| Formula | Space group | Case | Method | Remark | Result | observed |
|---|---|---|---|---|---|---|
| WMoSi₄ | - | film with its surfaces parallel to the (100) planes, ~8 Å thick ({001} of the parent tetragonal lattice), outermost Si replaced by As | PBE+SOC | - | workfunction 4.7 eV | - |
| Sn₂PtS₄Se₂ | P3m1 | - | PBE+D3(BJ) | - | calculated highest occupied to lowest unoccupied eigenvalue gap 0.162 eV | - |
| NaYS2 | R-3m | neutral Y vacancy, 28-atom cell, from the pure elements | PET-OMat-S (machine-learned potential) | - | energy of formation 9.5 eV | - |
| B1 CdO | - | neutral Cd-site vacancy (VCd), 32-atom simulation cell, Cd-rich chemical potentials | PBE | doubtful: it includes the strain energy of another functional's geometry | energy of formation 3.5 eV | - |
| ZnSiN₂ | R3m | - | SevenNet-l3i5 (machine-learned potential) | - | lowest optical-branch frequency at the BZ center (negative for an imaginary mode) 167.4 cm^-1 | - |
| Hf₂CN(10-10) surface | R-3m | thickness t = 5.5 Å | PBEsol | doubtful: it includes the strain energy of another functional's geometry | surface energy σ 3.9 J/m2 | - |
| NaNbO₃(11-20) surface | R3c | thickness t = 5.5 Å | LDA | - | VBM depth below vacuum 5.9 eV | - |
| MgCuSn | F-43m | - | PET-MAD-S 1.6 (machine-learned potential) | - | mean atomic volume 20 A^3/atom | volume 20.09 Å³/atom (diffraction) |